At the SevenNet-l3i5 (machine-learned potential) level, Li$_5$Ta$_4$O$_8$ (F$\bar{4}$3m) (remark: doubtful: the cells may differ in a second way, such as a distortion that only some of them made, so their differences needn't come from the stated change) shows an atomic volume of 9.7 Å³/atom.
According to PBEsol, YInSc$_2$O$_6$ (R32) (at 16 GPa) has an atomic volume of 11.2 Å³/atom.
According to PBE+D3(BJ), AlB$_3$N$_4$ (Imm2) (at 6 GPa) has an atomic volume of 9.1 Å³/atom.
According to revTPSS, ZrTaC$_2$ (R$\bar{3}$m) has an atomic volume of 11.9 Å³/atom.
At the EAM (force field) level, ZrAu (Pm$\bar{3}$m) shows an atomic volume of 21.2 Å³/atom.
At the PBE level, RuPb2TaO6 (Fm-3m) (-2% biaxial strain in the (111) plane) shows an atomic volume of 12.9 Å³/atom.
According to MACE-MPA-0+D3(BJ) (machine-learned potential), Mo$_2$SSe$_2$Te (P3m1) (+1.6% equibiaxial strain in (0001)) has an atomic volume of 21.0 Å³/atom.
At the PBE+D3(BJ) level, SnPtS$_4$ (P2/m) (-2% equibiaxial strain in (100)) shows an atomic volume of 19.8 Å³/atom.
According to MACE-MPA-0 (machine-learned potential), stannite Cu$_2$MnSnS$_4$ (I$\bar{4}$2m) has an atomic volume of 20.6 Å³/atom.
In the lab, CdP4 (P21/c) shows a volume of 20.67 Å³/atom (diffraction). According to PBEsol, CdP$_4$ (P4$_1$2$_1$2) has an atomic volume of 20.1 Å³/atom.
At the LDA level, PbGe2C (R3m) shows an atomic volume of 19.4 Å³/atom.
According to PBEsol, Sc5InN6 (C2/m) has an atomic volume of 11.4 Å³/atom.